AlInZrLu (space group P4mm) / r2SCAN+SOC / mean density of states in a window of roughly ±0.2 eV centred on E$_F$: 0.892 states/eV per atom / mean magnitude of the group velocity on the Fermi surface: 3.199 10⁵ m/s
CsCl-type magnesia, pressure: 8 GPa / WC / V/N: 8.7 Å^3/atom; vs experiment: MgO (Fm-3m) at ambient pressure: volume 9.33 Å³/atom (diffraction)
Ni$_4$Ti$_3$Mg (space group R-3m) / AM05 (remark: doubtful: it includes the strain energy of another functional's geometry) / formation energy: -0.33 eV/atom
Al$_2$Ga$_3$InN$_6$ (space group C222) / LDA / V/N: 11.5 Å^3/atom
LiCa2AgCl6 (space group R3), at 0.5 GPa / LAK / optical transition energy (median): 9.960 eV
Mg3HfTi2Ag6 (space group Cmmm) / PBEsol / V/N: 17.5 Å^3/atom
delafossite silver aluminum oxide (space group R-3m), -0.75% uniaxial strain parallel to [11-20] / HSE06 / lattice parameter c: 18.34 angstrom / volumetric mass density: 6.307 g/cm³ / mean distance to the closest neighbouring atom: 1.961 angstrom / shortest O nearest-neighbour distance: 1.914 angstrom / first-shell O bond distance (max.): 2.101 angstrom / strain averaged over the two transverse directions: 0.137 %; vs experiment: unstrained AgAlO2 (R-3m): a = 2.89, c = 18.27 Å
ZrNa$_2$SeO$_6$ (space group R-3), -2% isotropic strain within the (0001) plane / PET-OMat-S (machine-learned potential) / E$_{strain}$: 8.209 meV atom⁻¹ / mean in-plane normal stress in the tension-positive convention: -5.831 GPa
C$_4$H$_{20}$B$_4$Cl$_2$P$_2$O$_6$ (space group P-1) / LC-ωPBE / calculated band gap E$_g$: 10.99 eV
GeSnC (space group Fdd2) / optB86b-vdW (remark: doubtful: the cells may differ in a second way, such as a distortion that only some of them made, so their differences needn't come from the stated change) / mean density of states in a window of roughly ±0.4 eV centred on E$_F$: 0.322 states/eV per atom
triclinic silver dimolybdate, -2% isotropic strain within the (100) plane / r2SCAN / V/N: 13.2 Å^3/atom; vs experiment: unstrained Ag2Mo2O7 (P-1): volume 13.37 Å³/atom (diffraction)
C$_6$H$_6$INO (space group P2$_1$) / HSE06+D3(BJ) / V/N: 11.4 Å^3/atom
SnTi$_2$ZrS$_8$ (space group C2/m) / LDA / mean density of states in a window of roughly ±0.4 eV centred on E$_F$: 0.225 states/eV per atom
RuPuB$_4$ (space group Cmmm) / r2SCAN (remark: not the ground state) / calculated band gap E$_g$: 0.00 eV
Sn$_2$Pb$_5$Se$_7$ (space group Immm), Immm configuration, 29% heteroatomic pairs / BLYP (remark: doubtful: it includes the strain energy of another functional's geometry) / formation energy: -0.58 eV/atom
SbAlBr$_6$ (space group C2/m) / HSE06+D3 / calculated band gap E$_g$: 3.71 eV